ZrVGe in P4/nmm, tetragonal by PET-OMAD-S (machine-learned potential) → atomic volume 16 A^3/atom
LaPtSn3 in I4mm, tetragonal by rev-vdW-DF2 → atomic volume 27 A^3/atom
BaP3 in C2/m, monoclinic, +3% biaxial strain in the (100) plane by PBEsol → atomic volume 25 A^3/atom
stannite-type Cu2HgSiTe4, +2% biaxial strain in the (110) plane by HISS+SOC → atomic volume 29 A^3/atom
ordered PbSnSeTe0.5S0.5 in Cm, monoclinic by r2SCAN → atomic volume 29 A^3/atom
InSe in I4/mmm, tetragonal by rVV10 → atomic volume 26 A^3/atom
HgBi2F8 in C2/m, monoclinic by WC (remark: doubtful: it relaxed to a cell whose proportions differ from the given one's by over 8%) → atomic volume 15 A^3/atom
Li3N in Pm-3m by rev-vdW-DF2 → atomic volume 15 A^3/atom [experiment: Li3N (P6/mmm): volume = 11.36 Å³/atom (diffraction)]
ordered ZnS0.5Se0.5 in Cm, monoclinic by PBEsol → atomic volume 21 A^3/atom
Ta3Cr2 in I4/mmm, tetragonal by PET-OMat-S (machine-learned potential) → atomic volume 16 A^3/atom
Hf5In in P4/mmm, tetragonal by PBEsol → atomic volume 21 A^3/atom
ordered Mg0.5Zn0.5O in I41/amd, tetragonal by MACE-MPA-0 (machine-learned potential) → atomic volume 10 A^3/atom
ordered Cd0.2Hg0.6Zn0.2S in R3m, rhombohedral, at 0.5 GPa by Stillinger-Weber (force field) → atomic volume 24 A^3/atom
CaScCu2Pb2 in P-3m1, trigonal by PBEsol → atomic volume 22 A^3/atom
Y2Ge2O7 in C2/m by LDA → atomic volume 13 A^3/atom [experiment: Y2Ge2O7 (P41212): volume = 13.02 Å³/atom (diffraction)]
Hf5Cd in P4/mmm, tetragonal, +2% uniaxial strain along [100] by PBEsol → atomic volume 21 A^3/atom
MoRh in P21/m, monoclinic by r2SCAN → atomic volume 14 A^3/atom
VNb3 in Fm-3m, cubic by MACE-MPA-0 (machine-learned potential) → atomic volume 17 A^3/atom
Ti3Ni2Zn3 in P-62m, hexagonal by optPBE-vdW → atomic volume 15 A^3/atom
ordered AlP0.25As0.75 in R3m, rhombohedral by PET-OMAD-S (machine-learned potential) → atomic volume 22 A^3/atom
cubic MnZrF6, +1% biaxial strain in the (001) plane by r2SCAN → atomic volume 18 A^3/atom
Li2CoSnO4 in P2/m by r2SCAN → atomic volume 10 A^3/atom
LaYCu2Ga2 in P-3m1 by PBEsol → atomic volume 20 A^3/atom
Zr2MoAu in Fm-3m, cubic by r2SCAN → atomic volume 19 A^3/atom
Na3TaSSe3 in R3m, rhombohedral by r2SCAN → atomic volume 44 A^3/atom
Li4CaN2 in I41/amd, tetragonal by PBEsol → atomic volume 13 A^3/atom
LaLuAg2Cu2Zn6 in Imm2, orthorhombic, +0.8% biaxial strain in the (010) plane by r2SCAN → atomic volume 17 A^3/atom
Rb2Li2ThO4 in C2/m, monoclinic by HSE12 → atomic volume 16 A^3/atom
SiH3Cl in Pmn21, orthorhombic by LDA → atomic volume 13 A^3/atom
VNbC2 in Pmm2 by LDA → atomic volume 10 A^3/atom
ordered In0.75Ga0.25Se in R3m, rhombohedral, +1.5% biaxial strain in the (0001) plane by r2SCAN+D3(BJ)-ATM → atomic volume 29 A^3/atom
NaGaSTe in P-3m1, trigonal by rVV10 → atomic volume 28 A^3/atom